compound	space group	system	method	remark	result	lab value
NiAs-type palladium antimonide	-	neutral Pd vacancy, Sb-rich case, periodic cell with 32 atoms	PET-OMat-S (machine-learned potential)	-	formation energy 0.17 eV	-
zinc blende SiGe(110) surface	-	slab thickness 7.9 Å, H-passivated	HSE06@PBE	-	computed band gap 1.85 eV	Si0.5Ge0.5 (alloy, amorphous): optical gap 1.43 eV (film, hydrogenated a-Si,Ge:H, about 50 at.% Ge, magnetron sputtered, Tauc plot)
rutile germania(110) surface	-	15.6 Å thick	GGA-PBEsol	-	surface energy 1.06 J/m²	-
NbRu2Al	Fm-3m	(110) surface, 8.7 Å film	r²SCAN	-	mean distance to the nearest neighbour 2.590 Å; distance between the film's outermost nuclei 6.683 Å; shortest distance between two atoms 2.533 Å	-
tetragonal niobium arsenide(110) surface	I4$_1$md	6.1 Å thick	PET-OMat-S (machine-learned potential)	-	surface energy 1.77 J/m²	-
tetragonal Hg4 S1 Te3	I-42m	P at the S position, 1 out of 4	r²SCAN	doubtful	substitution energy 0.97 eV	-
tetragonal calcium copper oxide CaCu$_2$O$_2$	I4$_1$/amd	-	r²SCAN	-	lattice constant a 5.241 Å; lattice constant c 9.547 Å; density 5.044 g/cm³; mean distance to the nearest neighbour 1.933 Å; mean distance from Ca to its 2 nearest neighbours 2.278 Å	-
rhombohedral Pb2 S1 Se1	R-3m	neutral Se antisite on the S site, 28-site supercell	GGA-PBEsol	-	mean outward shift of the defect site's first shell of neighbours 0.058 Å; largest shift of a host atom 0.061 Å	-
trigonal indium aluminum nitride In$_5$AlN$_6$	P3m1	neutral N vacancy (site 5 of 6), 36-site supercell	GGA-PBEsol	-	mean outward shift of the defect site's first shell of neighbours -0.086 Å; largest shift of a host atom 0.096 Å	-
rock salt thorium mononitride(001) surface	-	7.7 Å thick	GGA-PBEsol	-	computed band gap 0.00 eV	-
C	Fd-3m	(111) surface, 12.3 Å film, hydrogen-capped	r²SCAN	-	ionization potential 3.58 eV	-
iron	-	(001)-oriented film, with a thickness of about 14 Å	GGA-PBEsol	doubtful	lattice constant a 2.406 Å; mean distance to the nearest neighbour 2.406 Å; height between the outermost atoms 12.65 Å	-
rhombohedral yttrium indium aluminum oxide Y$_2$InAlO$_6$	R3	-	SevenNet-0 (machine-learned potential)	-	shear modulus (Hill average) 61.52 GPa; Young's modulus (Hill average) 158.9 GPa; elastic constant C11 265.0 GPa; elastic constant C12 135.2 GPa; elastic constant C13 74.78 GPa; elastic constant C33 138.2 GPa	-
rhombohedral GST124	R3m	2D sheet, layer number N = 1	rVV10	doubtful	electron affinity 5.04 eV	-
cotunnite-type SrH2	Pnma	(001) surface, 7.2 Å film	RPBE	-	ionization potential 4.41 eV	-
hexagonal titanium molybdenum nitride TiMo$_3$N$_4$	P-6m2	neutral N vacancy (next to 3 Mo and 3 Ti), pure-element reservoirs, 32-atom supercell	PW91	doubtful: it includes the strain energy of another functional's geometry	formation energy 2.76 eV	-
B2 MnV(110) surface	-	6.0 Å thick	GGA-PBEsol	doubtful	density of states within about 0.2 eV of the Fermi level 1.193 states/eV per atom	-
Mg3Zn3S5Se	P3m1	neutral Se-on-S antisite (site 5 of 5), 36-atom cell	PBE+D3(BJ)	-	computed widest gap near the Fermi level 1.905 eV; computed gap between filled and empty levels 1.905 eV	-
Bi1 O2 S4 Sb3	-	2D sheet	HSE06+D3(BJ)	doubtful: it includes the strain energy of another functional's geometry	energy of mixing from Sb2OS2 and Bi2OS2 as such sheets 25.13 meV/atom	-
monoclinic Ag-Au-Ni-Sn compound AgAuNi$_4$Sn$_4$	Pm	-	r²SCAN	-	density of states within about 0.4 eV of the Fermi level 0.353 states/eV per atom	-
alpha-ZrSi	Pnma	-	GGA-PBEsol	-	lattice constant a 6.945 Å; lattice constant b 3.772 Å; lattice constant c 5.279 Å	a = 6.968, b = 3.778, c = 5.291 Å (diffraction, on the paper's own axes)
tetragonal yttrium scandium indium nitride Y$_2$Sc$_2$InN$_5$(110) surface	I4/mmm	9.5 Å thick	GGA-PBE	-	ionization potential 3.42 eV	-
M-type lutetium tantalate(010) surface	-	5.4 Å thick	GGA-PBE	-	electron affinity 3.16 eV	-
TiSiGe	F222	(110) surface, 4.2 Å film	r²SCAN	doubtful	density of states within about 0.2 eV of the Fermi level 0.305 states/eV per atom	-